DFT results

Formula, Symmetry, Case, Theory, Remark, Result, experiment
titanium aluminum carbide (TiAlC2), P4/mmm, -, HISS+SOC, -, calculated band gap 0.00 eV, -
yttrium scandium aluminum nitride (Y2Sc2AlN5), R3m, uniaxial strain ∥ [1-100]: -1%, PBEsol, -, lowest optical phonon at the zone centre (negative if imaginary) 103.2 cm⁻¹, -
intermetallic TiPtCu2, I4/mmm, -, PBEsol+SOC, -, density of states within about 0.2 eV of the Fermi level 0.672 states/eV per atom; mean Fermi velocity 3.031 10⁵ m/s, -
GaAl3P3Sb, Amm2, -, BEEF-vdW, -, electron effective mass 0.34 m_e, -
Zn8S6SeTe, R3m, -, r2SCAN, doubtful, lattice thermal conductivity along the c axis at 300 K 8.656 W/(m K), -
Sn2Te5, C2/m, -, r2SCAN, -, lattice constant a 14.62 Å; lattice constant b 4.315 Å; lattice constant c 9.925 Å; density 5.637 g/cm³; mean distance to the nearest neighbour 2.879 Å; β of the conventional cell 124.5 °, -
intermetallic ZrCuAg2, I-4m2, -, r2SCAN-L, -, volume 17.3 Å³/atom, -
intermetallic La2YSc, Pmmm, -, MS0, doubtful: it relaxed to a cell whose proportions differ from the given one's by over 8%, density of states within about 0.2 eV of the Fermi level 1.143 states/eV per atom; mean Fermi velocity 3.166 10⁵ m/s, -
mercury tin sulfide (HgSnS2), P4/mmm, -, vdW-DF2, -, bulk modulus 47 GPa, -
Hf2SnS4Se2, Cm, -, LDA, -, formation energy -1.14 eV/atom, -
ScC3O6H3, R3m, -, r2SCAN, -, formation energy -1.46 eV/atom, -
barium lanthanum tantalum sulfide (Ba2LaTaS6), R-3, -, evGW@r2SCAN, -, calculated band gap 2.50 eV, -
Sr2PN, Cm, -, PET-OMAD-S (machine-learned potential), doubtful: the cell and its end members may not have kept one structure, energy of mixing from SrN and SrP in the C2/m structure 92.74 meV/atom, -
MgZn5O6, P-3m1, +1% uniaxial strain along [0001], mBEEF, doubtful: the cell may not be fully relaxed, calculated band gap 1.91 eV, -
barium thallium vanadium oxide (Ba2TlVO6), I4/m, -, HSE06, doubtful; without LO-TO splitting, highest zone-center phonon 775 cm-1, -
intermetallic Ta6AgSn, Pm-3, -, SevenNet-0 (machine-learned potential), -, lowest optical phonon at the zone centre (negative if imaginary) 92.20 cm⁻¹, -
rock-salt titanium monocarbide, -, uniaxial strain ∥ [110]: +1%, MS-B86bl, -, volume 10.3 Å³/atom, unstrained TiC (Fm-3m): volume 10.13 Å³/atom (diffraction)
BaSrCu4O6, C2/m, -, HSE06, -, calculated band gap 0.00 eV, -
Sr2Mg2CdAgSn4, C222, -, LDA, -, density of states within about 0.4 eV of the Fermi level 0.285 states/eV per atom; energy of mixing from SrMgAgSn2 and SrMgCdSn2 in the I-4m2 structure -5.120 meV/atom, -
BaIrSiO6, P312, -, SevenNet-l3i5 (machine-learned potential), -, volume 14.2 Å³/atom, -
titanium platinum telluride (TiPtTe4), P-3m1, -, r2SCAN+rVV10, -, density of states within about 0.2 eV of the Fermi level 0.409 states/eV per atom, -
intermetallic Ta2Nb2Pt, Cm, -, SevenNet-l3i5 (machine-learned potential), without LO-TO splitting, highest zone-center phonon 182 cm-1, -
AlTaO4 (aluminium tantalate), C2/m, with the lattice vectors of GaTaO4, r2SCAN, without LO-TO splitting, highest zone-center phonon 890 cm-1, -
GaAlB3N5, R3m, -, PET-MAD-S 1.6 (machine-learned potential), -, bulk modulus 278 GPa, -
AgCdHgGaTe4, I-4, -, Hartree-Fock, -, volume 36.4 Å³/atom, -
lanthanum indium oxide (La3InO), P4/mmm, -, r2SCAN, -, formation energy -1.45 eV/atom, -
aluminum gallium boride (Al2GaB6), R-3m, -, HSE06, -, calculated band gap 0.00 eV, -
lead mercury zinc oxide (Pb2HgZn3O6), P3m1, -, HSE06, -, calculated band gap 0.89 eV, -
CsNaZn2Sb2, P-3m1, -, LAK, -, electron effective mass 0.46 m_e, -
BiSb3S4Se2, Cm, -, PET-OMat-S+D3(BJ) (machine-learned potential), -, formation energy -0.36 eV/atom, -
Cd3Hg3Se2Te3S, Cm, -, LDA, doubtful: it includes the strain energy of another functional's geometry, formation energy -0.29 eV/atom, -
indium aluminum nitride (In2AlN3), P-3m1, -, r2SCAN, -, volume 11.2 Å³/atom, -